As measured, BaMoO4 (I41/a) has a volume of 16.67 Å³/atom (298 K, diffraction). DFT (r2SCAN) predicts that tetragonal barium molybdate(VI) has a mean atomic volume of 16.8 Å^3/atom.
r2SCAN+rVV10 gives Sc4Ge4NO2F27 (space group P1) a mean atomic volume of 15.2 Å^3/atom.
DFT (r2SCAN) gives KBa₂Nb₂MoO₉ (space group P3̄m1) a mean atomic volume of 13.4 Å^3/atom.
DFT (r2SCAN) gives Ag4TeO5 (space group I-4m2) a mean atomic volume of 15.6 Å^3/atom.